Ga2CdPdLi4 (No. 160) by PET-OMAD-S (machine-learned potential) => G_Hill 26.91 GPa, aggregate Young's modulus Y (VRH) 69.76 GPa, elastic stiffness c11 112.7 GPa, elastic stiffness c12 37.51 GPa, elastic stiffness c13 23.70 GPa, elastic stiffness c33 118.2 GPa
Fe (Fm-3m) by EAM (force field) => G_Hill 28.67 GPa, aggregate Young's modulus Y (VRH) 78.59 GPa, elastic stiffness c11 105.5 GPa, elastic stiffness c12 98.75 GPa, elastic stiffness c44 80.00 GPa [experimental value: Fe (bcc, Im-3m): Young's modulus 200 GPa (average); Fe (α bcc, Im-3m): shear modulus 82 GPa]
AlGa2ScO6 (No. 8) by SevenNet-0 (machine-learned potential) => G_Hill 66.40 GPa, aggregate Young's modulus Y (VRH) 174.3 GPa
Zn5SeTe4 (No. 160) by Stillinger-Weber (force field) => G_Hill 24.31 GPa, aggregate Young's modulus Y (VRH) 64.38 GPa, elastic stiffness c11 96.22 GPa, elastic stiffness c12 46.35 GPa, elastic stiffness c13 41.57 GPa, elastic stiffness c33 97.55 GPa
In2Al3N5 (No. 166) by DFT (PBE) => G_Hill 133.1 GPa, aggregate Young's modulus Y (VRH) 329.0 GPa, elastic stiffness c11 410.3 GPa, elastic stiffness c12 128.7 GPa, elastic stiffness c13 78.15 GPa
CuCo3 (No. 187) by PET-OMat-S (machine-learned potential) => G_Hill 76.17 GPa, aggregate Young's modulus Y (VRH) 199.1 GPa, elastic stiffness c11 294.4 GPa, elastic stiffness c12 138.8 GPa, elastic stiffness c13 91.90 GPa, elastic stiffness c33 312.9 GPa
AlHf2C MAX phase by MACE-MPA-0 (machine-learned potential) => G_Hill 94.75 GPa, aggregate Young's modulus Y (VRH) 233.8 GPa, elastic stiffness c11 267.2 GPa, elastic stiffness c12 81.01 GPa, elastic stiffness c13 86.74 GPa, elastic stiffness c33 275.3 GPa
Sn2TeS (No. 123) by r2SCAN meta-GGA => G_Hill 29.05 GPa, aggregate Young's modulus Y (VRH) 72.72 GPa, elastic stiffness c11 87.15 GPa, elastic stiffness c12 51.11 GPa, elastic stiffness c13 8.21 GPa, elastic stiffness c33 129.8 GPa
MnMgO3 ilmenite by DFT (PBE) (remark: not the ground state) => G_Hill 89.64 GPa, aggregate Young's modulus Y (VRH) 227.8 GPa, elastic stiffness c11 314.6 GPa, elastic stiffness c12 121.5 GPa, elastic stiffness c13 91.55 GPa, elastic stiffness c33 263.7 GPa
SnMgN2 (No. 166) by PET-OMat-S+D3(BJ) (machine-learned potential) => G_Hill 119.9 GPa, aggregate Young's modulus Y (VRH) 289.6 GPa, elastic stiffness c11 375.4 GPa, elastic stiffness c12 97.31 GPa, elastic stiffness c13 55.49 GPa, elastic stiffness c33 326.1 GPa
WO3 (No. 129) by DFT (PBE) => G_Hill 90.86 GPa, aggregate Young's modulus Y (VRH) 228.2 GPa, elastic stiffness c11 333.0 GPa, elastic stiffness c12 190.4 GPa, elastic stiffness c13 83.63 GPa
TeMoO6 (No. 11) by SevenNet-l3i5 (machine-learned potential) => G_Hill 101.6 GPa, aggregate Young's modulus Y (VRH) 245.9 GPa
SnZrHfSe6 (No. 156) by PET-OMat-S+D3(BJ) (machine-learned potential) => G_Hill 24.25 GPa, aggregate Young's modulus Y (VRH) 60.11 GPa, elastic stiffness c11 110.9 GPa, elastic stiffness c12 28.90 GPa, elastic stiffness c13 11.91 GPa, elastic stiffness c33 50.36 GPa
Zn4SeO7 (No. 216), in the unit cell of Zn4TeO7 by PET-MAD-S 1.6 (machine-learned potential) => G_Hill 35.80 GPa, aggregate Young's modulus Y (VRH) 95.78 GPa, elastic stiffness c11 120.0 GPa, elastic stiffness c12 87.63 GPa, elastic stiffness c44 60.43 GPa, Hill-averaged Poisson ratio 0.338
InScNAs (P3m1) by DFT-LDA => G_Hill 27.00 GPa, aggregate Young's modulus Y (VRH) 73.55 GPa, elastic stiffness c11 136.7 GPa, elastic stiffness c12 75.71 GPa, elastic stiffness c13 59.59 GPa, elastic stiffness c33 138.2 GPa
Sn2Au2Ag3Pd (No. 6) by PET-OMat-S (machine-learned potential) => G_Hill 18.83 GPa, aggregate Young's modulus Y (VRH) 52.77 GPa
cubic SnMg2 by r2SCAN meta-GGA => G_Hill 35.30 GPa, aggregate Young's modulus Y (VRH) 84.49 GPa, elastic stiffness c11 86.93 GPa, elastic stiffness c12 26.21 GPa, elastic stiffness c44 39.04 GPa, Hill-averaged Poisson ratio 0.197 [experimental value: shear modulus 34.2 GPa (single crystal, isotropic average of measured single-crystal elastic constants), C11 82 GPa, C12 20.8 GPa (300 K), C44 36.6 GPa (300 K)]
Pb2SeTe (No. 166) by DFT-LDA => G_Hill 30.26 GPa, aggregate Young's modulus Y (VRH) 76.41 GPa, elastic stiffness c11 92.75 GPa, elastic stiffness c12 26.41 GPa, elastic stiffness c13 42.31 GPa
NiPt3Hf4Ge4 (No. 160) by MACE-MPA-0 (machine-learned potential) => G_Hill 56.70 GPa, aggregate Young's modulus Y (VRH) 152.5 GPa, elastic stiffness c11 248.8 GPa, elastic stiffness c12 127.4 GPa, elastic stiffness c13 113.5 GPa, elastic stiffness c33 263.0 GPa
InLiSe2 (No. 156) by PET-MAD-S 1.6 (machine-learned potential) => G_Hill 13.29 GPa, aggregate Young's modulus Y (VRH) 34.84 GPa, elastic stiffness c11 59.98 GPa, elastic stiffness c12 28.80 GPa, elastic stiffness c13 15.02 GPa, elastic stiffness c33 45.10 GPa
ZnSiO3 (No. 8) by MACE-MPA-0 (machine-learned potential) => G_Hill 45.41 GPa, aggregate Young's modulus Y (VRH) 117.9 GPa, Hill-averaged Poisson ratio 0.298, longitudinal wave velocity of the polycrystalline aggregate 5.932 km s⁻¹, transverse sound velocity v_t of the polycrystalline aggregate 3.180 km s⁻¹, Debye temperature from elastic constants 483.4 K
Bi5Sb3 (No. 160) by r²SCAN+rVV10 => G_Hill 20.16 GPa, aggregate Young's modulus Y (VRH) 51.30 GPa, elastic stiffness c11 86.43 GPa, elastic stiffness c12 28.72 GPa, elastic stiffness c13 24.10 GPa, elastic stiffness c33 39.02 GPa
MnZnTi2O6 (R3) by MACE-MPA-0 (machine-learned potential) => G_Hill 57.13 GPa, aggregate Young's modulus Y (VRH) 154.6 GPa, elastic stiffness c11 300.5 GPa, elastic stiffness c12 151.3 GPa, elastic stiffness c13 108.0 GPa, elastic stiffness c33 253.7 GPa
CaCl2 (No. 225) by r2SCAN meta-GGA => G_Hill 14.73 GPa, aggregate Young's modulus Y (VRH) 39.72 GPa, elastic stiffness c11 96.77 GPa, elastic stiffness c12 17.09 GPa, elastic stiffness c44 6.43 GPa